Calculated properties

* Gd4Zn3Si5 (P-6m2): PBE+U a 4.128 Å, lattice constant c 16.25 Å
* Al<sub>8</sub>Te<sub>2</sub>Se<sub>5</sub>S (Pm): PBE+D3(BJ) a 6.552 Å, lattice parameter b 3.797 Å, lattice constant c 16.59 Å, ρ 3.614 g cm⁻³, avg. NN distance r<sub>NN</sub> 2.460 Å, lattice parameter β (conventional cell) 90.45 °
* Mg<sub>3</sub>GeO<sub>4</sub> (Cm), at 9 GPa: rev-vdW-DF2 a 4.197 Å, lattice parameter b 4.148 Å, lattice constant c 9.390 Å, ρ 4.329 g cm⁻³, avg. NN distance r<sub>NN</sub> 1.993 Å, shortest Mg–neighbor distance in the first coordination shell 1.953 Å
* Sc3BN4 (Pm), at 3 GPa: DFT-PBEsol a 4.530 Å, lattice parameter b 3.564 Å, lattice constant c 11.54 Å, ρ 3.597 g cm⁻³, avg. NN distance r<sub>NN</sub> 1.832 Å, shortest B–neighbor distance in the first coordination shell 1.426 Å
* V<sub>2</sub>ZrNbSi<sub>4</sub> (Pmm2), at 8 GPa: DFT-r2SCAN a 3.518 Å, lattice parameter b 7.088 Å, lattice constant c 4.630 Å, ρ 5.729 g cm⁻³, avg. NN distance r<sub>NN</sub> 2.486 Å, shortest Si–neighbor distance in the first coordination shell 2.413 Å
* Cu<sub>4</sub>SrAs<sub>2</sub> (R-3m), -3% biaxial strain in the (0001) plane: DFT-r2SCAN a 4.036 Å, lattice constant c 24.13 Å, ρ 7.194 g cm⁻³, avg. NN distance r<sub>NN</sub> 2.513 Å, shortest As–neighbor distance in the first coordination shell 2.390 Å, distance from As to its farthest first-shell neighbor 3.112 Å [lab value: unstrained Cu4SrAs2 (R-3m): a = 4.203, c = 23.452 Å (diffraction)]
* ReMo<sub>3</sub>S<sub>8</sub> (Pmm2): PBE+D3(BJ) a 3.135 Å, lattice parameter b 12.06 Å, lattice constant c 5.456 Å, ρ 5.881 g cm⁻³, avg. NN distance r<sub>NN</sub> 2.391 Å
* rock-salt HfN (Fm-3m): DFT-PBE a 4.549 Å, ρ 13.58 g cm⁻³, avg. NN distance r<sub>NN</sub> 2.274 Å [lab value: a = 4.521 Å (rocksalt, diffraction), density = 13.84 g/cm³ (cubic, theoretical)]
* Al<sub>5</sub>Co<sub>2</sub>Ru<sub>3</sub> (P2/m), +1% uniaxial strain along [100]: DFT-PBE a 6.646 Å, lattice parameter b 2.954 Å, lattice constant c 6.573 Å, ρ 7.155 g cm⁻³, avg. NN distance r<sub>NN</sub> 2.530 Å, shortest Al–neighbor distance in the first coordination shell 2.504 Å
* ordered Sn<sub>0.125</sub>Si<sub>0.375</sub>Ge<sub>0.5</sub> (Amm2), -1.2% biaxial strain in the (001) plane: DFT-r2SCAN a 3.970 Å, lattice parameter b 7.953 Å, lattice constant c 11.48 Å, ρ 4.521 g cm⁻³, avg. NN distance r<sub>NN</sub> 2.415 Å, shortest Ge–neighbor distance in the first coordination shell 2.365 Å
* t-tellurium: DFT-PBEsol a 4.299 Å, lattice constant c 5.943 Å, ρ 6.683 g cm⁻³, avg. NN distance r<sub>NN</sub> 2.930 Å [lab value: a = 4.45, c = 5.91 Å (hexagonal (trigonal symmetry)), density = 6.24 g/cm³ (hexagonal (trigonal symmetry), 298 K)]
* ordered Hf<sub>0.5</sub>Zr<sub>0.5</sub>S<sub>2</sub> (P-3m1), +2.4% biaxial strain in the (0001) plane: PBE+D3(BJ) a 3.703 Å, lattice constant c 22.71 Å, ρ 4.900 g cm⁻³, avg. NN distance r<sub>NN</sub> 2.565 Å, shortest Zr–neighbor distance in the first coordination shell 2.571 Å, distance from Zr to its farthest first-shell neighbor 2.571 Å